First-principles data

At the OFR2 level, La8Ag2Al (C2/m) (remark: doubtful: it includes the strain energy of another functional's geometry) shows an E_form of -0.15 eV/atom.

At the AM05 level, Y3Co2Sn3 (C2/m) (remark: doubtful: it includes the strain energy of another functional's geometry) shows an E_form of -0.52 eV/atom.

According to optB88-vdW, Rb5KAsBi (P3m1) (remark: doubtful: it includes the strain energy of another functional's geometry) has an E_form of -0.40 eV/atom.

According to DFT-PBEsol, MgSc2SnO6 (P-3m1) has an E_form of -2.67 eV/atom.

At the DFT (r2SCAN) level, Cd₃ZnCa₃ (Imm2) shows an E_form of -0.32 eV/atom.

At the DFT (r2SCAN) level, Ni₄PtCo₂ (Imm2) shows an E_form of -0.03 eV/atom.

At the r2SCAN+D4 level, a nanosheet of In₂Po₅ (C2/m) (layer number N = 1) shows an E_form of -0.12 eV/atom.

At the DFT (LDA) level, ZnTl₂F₄ (I4/mmm) shows an E_form of -2.10 eV/atom.

At the r2SCAN+SOC level, HfTaW2Si2 (Fmm2) (remark: doubtful: it includes the strain energy of another functional's geometry) shows an E_form of -0.38 eV/atom.

According to hybrid DFT (HSE06), GaAl₂Li₄BSe₈ (C2) has an E_form of -1.03 eV/atom.

At the DFT (r2SCAN) level, Y3Sc3RhSi2 (P-62m) shows an E_form of -0.73 eV/atom.

According to hybrid DFT (HSE06), L1₂-ordered AgPd₃ (remark: doubtful: it includes the strain energy of another functional's geometry) has an E_form of -0.06 eV/atom.

According to DFT-PBEsol, MgPdNiIn (F-43m) has an E_form of -0.42 eV/atom.

According to r2SCAN+SOC, In₂AuPd₈ (C2/m) (remark: doubtful: it includes the strain energy of another functional's geometry) has an E_form of -0.36 eV/atom.

At the DFT (r2SCAN) level, Ge3Si3C8 (R3m) shows an E_form of 0.28 eV/atom.

According to optB86b-vdW, Co₃Rh₃Ir₃V₂Ta (P1̄) (remark: doubtful: it includes the strain energy of another functional's geometry) has an E_form of -0.40 eV/atom.

At the PET-MAD-S 1.6 (machine-learned potential) level, Bi₃Sc₆Te₂S (C2/m) shows an E_form of -1.20 eV/atom.

At the rev-vdW-DF2 level, Ti2Te5Se (Pm) shows an E_form of -0.57 eV/atom.

According to optB88-vdW, GaAlLi₂Se₄ (Pc) (remark: doubtful: it includes the strain energy of another functional's geometry) has an E_form of -1.06 eV/atom.

At the DFT-PBEsol level, VHf₃Ta₄C₆ (P1) shows an E_form of -0.77 eV/atom.

According to r2SCAN+D3(BJ), NbZrTe₄ (C2/m) has an E_form of -0.75 eV/atom.

According to rVV10, ordered Sn₀.₂₅Ge₀.₇₅Te (Amm2) (remark: doubtful: it relaxed to a cell whose proportions differ from the given one's by over 8%) has an E_form of -0.08 eV/atom.

At the DFT (LDA) level, delta′-Ti₂N (remark: doubtful: it includes the strain energy of another functional's geometry) shows an E_form of -1.66 eV/atom. In experiments on Ti2N (P42/mnm), the formation enthalpy is -397.4 kJ/mol, or -1.373 eV/atom (handbook value quoted as experimental).

At the DFT (r2SCAN) level, InPdPtSc (F4̄3m) shows an E_form of -0.99 eV/atom.